{"formula": "In8As3PSb4", "sg": "P3m1", "xc": "PET-OMAD-S (machine-learned potential)", "arithmetic mean of the Voigt and Reuss shear moduli [GPa]": 20.18, "polycrystalline Young's modulus (Hill) [GPa]": 52.90, "stiffness matrix element C11 [GPa]": 73.70, "stiffness matrix element C12 [GPa]": 36.12, "stiffness matrix element C13 [GPa]": 27.08, "stiffness matrix element C33 [GPa]": 90.70}
{"formula": "GaAlSb2", "sg": "R3m", "case": "neutral Al-on-Ga antisite, 28-atom cell, from the pure elements", "xc": "DFT (PBEsol)", "remark": "doubtful: it includes the strain energy of another functional's geometry", "E_f [eV]": 0.0}
{"formula": "In2Ga3Al3N8", "sg": "Pm", "case": "Ge_{Al} defect (site 2 of 3), 1 in 6", "xc": "PET-OMat-S (machine-learned potential)", "energy of substitution [eV]": 3.0}
{"formula": "KBiS2", "sg": "R-3m", "case": "neutral Ar interstitial, 28-atom cell", "xc": "r²SCANh", "calculated largest eigenvalue gap in the neighborhood of the Fermi level [eV]": 2.403, "calculated energy separation between the highest filled and lowest empty states [eV]": 2.403, "measured": "undoped KBiS2 (R-3m): band gap 1.55 eV (powder, diffuse reflectance)"}